DFT results

[DFT (r2SCAN)] (110)-oriented TiMnFeAl surface (F-43m, no. 216), 4.1 Å thick film (remark: doubtful): total magnetic moment per atom = 0.89 μB per atom
[DFT (r2SCAN)] SrCa2LaIr (P4/mmm, no. 123), neutral vacancy on the Ca sublattice (site 2 of 2), cell size N_atoms = 30: average nearest-neighbor outward relaxation at the defect site = -0.270 Å, largest displacement magnitude among host-lattice atoms = 2.033 Å
[DFT (PBEsol)] (001)-oriented AlVO4 surface (C2/m, no. 12), 12.1 Å thick film: E_vac − E_CBM = 4.95 eV
[SevenNet-l3i5 (machine-learned potential)] BaGa2Si2 (Cmcm, no. 63), neutral O in an interstitial position, relative to the pure elements, supercell of 30 atoms: defect formation enthalpy ΔH_f = -3.33 eV
[hybrid DFT (HSE06)] NaTi7Al4N4 (Aem2), far pair (remark: doubtful: it includes the strain energy of another functional's geometry): pair interaction energy (negative = attractive) = -0.134 eV
[hybrid DFT (HSE06)] (100)-oriented triclinic CuWO4 surface, 4.6 Å thick film (remark: not the ground state): surface energy σ = 2.78 J/m²
[PET-OMat-S (machine-learned potential)] SiGe (Pnnm), (100) surface, 11.1 Å film, hydrogen-capped (remark: doubtful: the cell's symmetry or starting geometry may have kept it from a lower structure): surface energy γ relative to the bulk crystal and gas-phase H2 = 0.421 J/m²
[DFT (r2SCAN)] Sr2Ni2S5O (Amm2, no. 38): formation energy = -1.12 eV/atom
[r2SCAN+rVV10] beta-Mg2SiO4, Fe-for-Mg substitution (site 2 of 3), site fraction 1/16: total spin magnetic moment of the cell = 4 μ_B, maximum local spin moment = 3.482 μ_B
[MS0] KScIn2Br6 (R3), neutral Br vacancy (site 1 of 2), 30-atom cell (remark: doubtful): total spin magnetic moment of the cell = 1 μ_B
[optB88-vdW] HfS2 (R-3m, no. 166), ultrathin sheet, 3 layers thick: energy of cleavage = 0.44 J/m²
[DFT (PBEsol)] (11-20)-oriented Zr2GaC surface (R3m, no. 160), 6.6 Å thick film: WF = 2.77 eV
[hybrid DFT (HSE06)] (100)-oriented CoCu4Al5 surface (C2/m, no. 12), 20.0 Å thick film: average DOS within approximately ±0.2 eV of the Fermi level = 0.288 states/eV per atom
[hybrid DFT (HSE06)] (110)-oriented Sr2SnO4 surface (Cmce, no. 64), 13.0 Å thick film: calculated direct band gap = 4.061 eV; vs experiment: bulk Sr2SnO4 (Cmce): optical gap = 4.6 eV (roughly, at an unstated temperature, by optical absorption)
[r2SCAN+rVV10] CoP2O7 (C2, no. 5), Cl-for-O substitution (site 1 of 4), site fraction 1/21: total spin magnetic moment of the cell = 14 μ_B, maximum local spin moment = 3.249 μ_B
[optB88-vdW] (10-10)-oriented Y6MnSn2 surface (P-62m, no. 189), 7.0 Å thick film: average DOS within approximately ±0.2 eV of the Fermi level = 0.859 states/eV per atom, spin polarization ratio near the Fermi energy = -21.74 %, maximum local spin moment = 2.781 μ_B
[SevenNet-0 (machine-learned potential)] Ti3Si (Cmcm, no. 63), Al-for-Si substitution, site fraction 1/8: energy of substitution = 0.81 eV
[DFT (r2SCAN)] MgZr2Pt2 (P4/mbm, no. 127), neutral vacancy on the Pt sublattice, cell size N_atoms = 30: average DOS within approximately ±0.4 eV of the Fermi level = 0.680 states/eV per atom
[GW (G0W0@PBE)] (100)-oriented K2MgGeS4 surface (C2, no. 5), 3.5 Å thick film: calculated bandgap energy = 4.81 eV
[DFT (r2SCAN)] Y3CuO6 (P-1), (110) surface, 8.6 Å film: E_vac − E_CBM = 4.64 eV
[DFT (PBEsol)] (001)-oriented CsI2Br surface (Pnma, no. 62), 14.5 Å thick film: E_vac − E_CBM = 4.03 eV
[DFT (r2SCAN)] WMoS3Se, Br-for-Se substitution in a sheet, site fraction 1/6: lattice parameter a = 3.225 Å, length of lattice vector b = 5.585 Å, out-of-plane distance between the outermost atoms = 3.370 Å, ⟨d_NN⟩ (dopant site, 3-fold coordination) = 2.630 Å, change in the in-plane area per atom = 0.650 %
[DFT (PBEsol)] Na2CuAs (Cmcm, no. 63): mean atomic volume = 20.6 Å^3/atom
[DFT (r2SCAN)] ordered Hf0.25Zr0.75 (Pmm2, no. 25): lattice parameter a = 3.232 Å, length of lattice vector b = 5.127 Å, unit-cell edge length c = 5.604 Å
[DFT (PBEsol)] (010)-oriented Sc3AsTe2 surface (C2/c, no. 15), 12.0 Å thick film: calculated bandgap energy = 0.00 eV
[hybrid DFT (HSE06)] (010)-oriented KCaBrI2 surface (P21/m, no. 11), 4.6 Å thick film: calculated direct band gap = 5.215 eV
[rev-vdW-DF2] TiTe2 (P63mc, no. 186): average DOS within approximately ±0.4 eV of the Fermi level = 0.532 states/eV per atom
[DFT (PBEsol)] PbSn5Se6 (C2/m), (010) surface, 12.7 Å film: surface energy σ = 0.36 J/m²
[DFT (r2SCAN)] (11-20)-oriented CsSnBi surface (P63mc, no. 186), 9.2 Å thick film: E_vac − E_CBM = 2.85 eV
[DFT-LDA] CsCuS4 (P212121), Ag substituting for Cu, 12.5% Ag: calculated maximum bandgap in the neighbourhood of the Fermi energy = 1.678 eV, calculated E_gap (HOMO-LUMO) = 1.678 eV
[DFT (r2SCAN)] Cu3Au-type Ni3Sn, Ti-for-Sn substitution, with 12.5% titanium: lattice parameter a = 3.674 Å, ⟨d_NN⟩ (dopant site, 12-fold coordination) = 2.550 Å, change in average atomic volume = -1.157 %
[HSE06+D3] In4Se3S (Pm): calculated direct band gap = 1.352 eV